DFT results

Compound; Symmetry; Case; measured; Theory; Remark; Result
RuSi2; #225; -; -; r2SCAN; -; volume per atom 15 Å3/atom
Sn3SiO8; P2; -; -; GLLB-SC; -; theoretical band gap E_g 3.9 eV
RbLaCuO3; #44; -; -; PBEsol; -; formation energy -1.9 eV per atom
zinc-blende BeO; -; -; BeO (P63mc): volume = 6.90 Å³/atom (diffraction); WC; -; volume per atom 7 Å3/atom
CdZnSeTe; #160; +1.6% biaxial strain in the (0001) plane, other dimensions held; -; PBE; -; theoretical minimum direct energy gap 0.570 eV
ScGaO3; #155; at 8 GPa; -; GLLB-SC; doubtful; harmonic mean of the directional hole effective masses 1.609 m_e
GaNbO4; #26; +1.5% shear strain between [100] and [010]; -; PBEsol; doubtful; electron effective mass m* 2.38 m_e
B4 ZnO; -; -; formation enthalpy = -83.17 kcal/mol (powder, 298 K, inactive, BET 0.5 m2/g); PBEsol; -; formation energy -1.5 eV per atom
TiO2; P3121; -; TiO2 (P42/mnm): volume = 10.38 Å³/atom (diffraction); GFN1-xTB (tight binding); -; volume per atom 17 Å3/atom
Hg3CdS2Te2; P4/mmm; at 6 GPa; -; PBE; -; relative volume change -8.792 %
Hf3S5Se; #156; -; -; r2SCAN+rVV10; -; volume per atom 23 Å3/atom
PbCaRu2O6; #121; -; -; LDA; -; "density of electronic states g(E) within roughly 0.2 eV on either side of the Fermi level 0.753 states/eV per atom; degree of spin polarisation around E_F -16.00 %; largest single-site spin moment (m_max) 0.163 μ_B"
HfGeO4; #115; on the lattice of HfSnO4; -; PBEsol; -; theoretical band gap E_g 0.4 eV
tetragonal Mn2Sb; #129; -1.5% uniaxial strain along [001]; unstrained Mn2Sb (Cu2Sb (C38) type, P4/nmm): saturation moment per atom = 0.624 μB (extrapolated to 0 K, magnetization); PBEsol; -; total magnetic moment per atom 0.0 μ_B/atom
MnPtNi2; #25; -; -; SevenNet-0 (machine-learned potential); -; "Hill-averaged shear modulus G_H 56.41 GPa; Hill Young's modulus E_H 152.3 GPa"
Cr2SeTe; #31; +2.4% uniaxial strain along [100]; -; LDA; -; "density of electronic states g(E) within roughly 0.2 eV on either side of the Fermi level 0.701 states/eV per atom; largest single-site spin moment (m_max) 3.676 μ_B"